First-principles data

Within r²SCAN, YPt2B2C (I4/mmm) is found to have an E_f of -0.7 eV atom⁻¹. Within HSE06, a lead-on-magnesium substitution in PtRh₂Mg (#123) (site fraction 1/8) is found to have a substitution energy E_sub of 1.4 eV. Within PBEsol, a neutral hafnium-on-gallium antisite defect (12-fold site) in Ga₄Co₂Hf₃ (#143) (supercell of 27 atoms) is found to have a near-Fermi-level density of states (DOS, window half-width ≈ 0.4 eV) of 0.499 states/eV per atom. Within PBEsol, a (112̄0) slab of AlGa₃N₄ (#160) (4.7 Å slab) is found to have a computed smallest direct gap of 1.338 eV. Experiment gives AlGa3N4 (alloy, P63mc) a band gap of 3.95 eV (film, 106 nm, 300 K, spectroscopic ellipsometry). SnFeAg₂SeS₃ (#31) was studied in PBEsol (remark: not the ground state), where its E_f equals -0.2 eV atom⁻¹. The (110) surface of HgSnBi2 (Fm-3m) (13.5 Å film) was studied in PET-OMAD-S (machine-learned potential), where its surface energy equals 0.3 J m⁻². MoKCs₂BrCl₅ (#107) was studied in LDA, where its average electron effective mass equals 1.90 m_0. Within r²SCAN, a tellurium-on-chlorine substitution (site 1 of 4) in β-AlCuCl₄ (site fraction 1/16) is found to have a M_tot per cell of 1.002 μ_B and a maximum spin magnetic moment on a single atom of 0.388 μ_B. Within HSE06, MoCrC (P3m1) is found to have a computed band-gap energy of 0.0 eV. SnPt4S7Se3 (P3m1) was studied in HSE06+D3(BJ), where its computed widest band gap in the vicinity of the Fermi level equals 0.320 eV and its computed energy separation between the highest filled and lowest empty states equals 0.320 eV. Within r²SCAN+D3(BJ)-ATM, a germanium-on-aluminum substitution (site 1 of 2) in AlIn₃As₄ (#6) (site fraction 1/4) (remark: doubtful) is found to have a substitution energy E_sub of 1.6 eV. AgC₄N₃ (#46) was studied in HISS (remark: doubtful), where its average electron effective mass equals 2.82 m_0. Zn₁₂Nb₂TiTa (#139) was studied in r²SCAN+rVV10, where its near-Fermi-level density of states (DOS, window half-width ≈ 0.4 eV) equals 0.411 states/eV per atom and its mixing energy relative to TaNbZn₆ and TiNbZn₆ in the P4/mmm structure equals -3.516 meV atom⁻¹. Within LDA, a (110) slab of SnCdPb₂Te₄ (#99) (12.6 Å slab) is found to have a work function φ of 4.6 eV. Within PBEsol, a (110) slab of CoTi₄Zr (#123) (8.3 Å slab) (remark: doubtful) is found to have a maximum spin magnetic moment on a single atom of 0.000 μ_B. W₃Lu₂O₁₂ (#15) was studied in r²SCAN, where its median photon energy hν for optical transitions equals 8.368 eV.